Simulation summary

Crystal & Space group & Case & Theory & Remark & Result & measured \\
\hline
KCaAs (potassium calcium arsenide) & P4/nmm & (1 0 0)-oriented surface, film 10.1 angstroms in thickness & r2SCAN & - & ionization potential 3.3 eV & - \\
Ca-Y-Pt compound CaYPt$_{2}$ & - & film, in (110) orientation,, ≈10-Å-thick layer with the outermost Ca substituted by Cd, indices in the ordered crystal's lattice basis & r2SCAN & doubtful & DOS within ~0.2 eV of E$_{F}$ 0.430 states/eV per atom & - \\
FeCo4Ni7 & P-1 & - & SevenNet-0 (machine-learned potential) & - & compression modulus 199 GPa & - \\
Zr4InC2Se & P-6m2 & neutral Zr vacancy (site 1 of 2), 32-atom cell & r2SCAN+SOC & - & DOS within ~0.4 eV of E$_{F}$ 0.302 states/eV per atom & - \\
AuPS2 & - & sheet & MS0 & - & calculated maximum bandgap in the neighbourhood of the Fermi energy 1.371 eV; calculated gap between the highest occupied and lowest unoccupied levels 1.371 eV & - \\
Fe-Co-Al compound Fe$_{2}$CoAl$_{4}$ & I4/mmm & neutral cobalt vacancy, 28-atom simulation cell, with respect to the elemental phases & SevenNet-l3i5 (machine-learned potential) & - & formation energy 0.9 eV & - \\
Cd$_{5}$Zn$_{2}$Se$_{3}$Te$_{4}$ & P1 & - & GW (G0W0@HSE06) & - & calculated maximum bandgap in the neighbourhood of the Fermi energy 1.733 eV; calculated gap between the highest occupied and lowest unoccupied levels 1.733 eV & - \\
Zr$_{3}$O (zirconium oxide) & R-3c & - & PBEsol & - & mean atomic volume 17 Å^3/atom & volume = 17.83 Å³/atom (diffraction) \\
GaAl$_{4}$P$_{2}$Sb$_{3}$ & Imm2 & neutral antimony vacancy (next to 4 Al), 30-site supercell & LDA & - & calculated maximum bandgap in the neighbourhood of the Fermi energy 0.457 eV; calculated gap between the highest occupied and lowest unoccupied levels 0.000 eV & - \\
CaInBr$_{3}$ (calcium indium bromide) & Cmcm & - & PBEsol & - & mean atomic volume 31 Å^3/atom & - \\
Sr$_{3}$Sc$_{4}$O$_{9}$ (strontium scandium oxide) & R3 & tin replacing scandium (site 2 of 4), substitution level 1/8 & LDA & doubtful & M$_{tot}$ per cell 0.064 Bohr magnetons; largest atomic spin magnetic moment 0.021 Bohr magnetons & - \\
Pt-Ag compound PtAg$_{5}$ & P4/mmm & neutral platinum vacancy, 24-site supercell & HSE06 & - & DOS within ~0.4 eV of E$_{F}$ 0.266 states/eV per atom & - \\
Al$_{8}$AsSb$_{7}$ & P3m1 & selenium replacing antimony (site 2 of 7), substitution level 1/21 & PBEsol & doubtful & energy of substitution -0.3 eV & - \\
CaLaCo$_{4}$Ge$_{4}$ (calcium lanthanum cobalt germanide) & P4/mmm & - & PBEsol & - & DOS within ~0.4 eV of E$_{F}$ 0.715 states/eV per atom & - \\
Ti$_{3}$Te$_{2}$ (titanium telluride) & I4/mmm & nanosheet, layer number N = 1 & mBEEF & doubtful: it includes the strain energy of another functional's geometry & E$_{form}$ -0.6 eV atom⁻¹ & - \\
Mn-Hg compound Mn$_{2}$Hg$_{5}$ & P4/mbm & - & r2SCAN & - & calculated bandgap 0.0 eV & - \\